Computed values

In4PAs3 (space group Cmm2), neutral indium monovacancy (site 4 of 4), 32-atom cell, from the pure elements by r2SCAN+D3(BJ) (remark: doubtful: it includes the strain energy of another functional's geometry) => defect formation energy 4.59 eV
TiSn3Se8 (space group P2/m), two-dimensional crystal, 1 layer by PBE+D3(BJ) (remark: doubtful) => near-Fermi-level density of states (DOS, window half-width ≈ 0.2 eV) 0.222 states/eV per atom
(100)-oriented FeB2 surface (space group Pnma), 11.9 Å film by LAK (remark: doubtful: it includes the strain energy of another functional's geometry) => γ_surf 2.57 J m-2
WMoGe2Si2 (space group Cm), neutral germanium-on-silicon antisite defect (next to 5 Ge, 2 Mo and 3 W), 36-atom cell by DFT-PBE => average outward relaxation of the first-neighbor shell around the defect 0.023 Å, maximum host-atom displacement Δr_max 0.029 Å
YInO3 (space group Pm) by revPBE (remark: doubtful: it includes the strain energy of another functional's geometry) => formation energy from the elements -2.30 eV/atom
Sn2Ge3 (space group C2/m) by DFT-PBEsol (remark: doubtful: it includes the strain energy of another functional's geometry) => formation energy from the elements 0.04 eV/atom
In2SbCl (space group P-6m2), sheet, 3 layers by hybrid DFT (HSE06) (remark: doubtful) => work function 3.87 eV
trigonal Te (space group P3121), (0001) surface, 7.9 Å film by PBEsol+D3 => work function 4.67 eV; vs measured: Te (hexagonal, P3121): work function = 4.95 eV
TlAlSSe (space group R3m), (11-20) surface, 5.5 Å film by DFT (LDA) => calculated lowest direct bandgap 2.073 eV
La2Sc8AlInN12 (space group C2/m) by rev-vdW-DF2 => calculated band gap 0.54 eV
WO2, two-dimensional crystal by DFT-PBEsol => conduction band minimum below the vacuum level 4.96 eV
(10-10)-oriented MgZnO2 surface (space group R-3m), 5.2 Å film by DFT-PBEsol => calculated lowest direct bandgap 0.660 eV; vs measured: MgZnO2 (alloy, P63mc): band gap = 4.5 eV (film)
CaCo2As2 (space group I4/mmm) by DFT (r2SCAN) => magnetization M 0.32 μB per atom
SnSi (space group I-4m2) by DFT-PBEsol => near-Fermi-level density of states (DOS, window half-width ≈ 0.4 eV) 0.142 states/eV per atom
NbCrN (space group P4/nmm), (100) surface, 4.5 Å film by RPBE (remark: doubtful: it includes the strain energy of another functional's geometry) => γ_surf 2.97 J m-2
(111)-oriented VZn3 surface (space group Pm-3m), 6.5 Å film by DFT-PBEsol => near-Fermi-level density of states (DOS, window half-width ≈ 0.2 eV) 1.433 states/eV per atom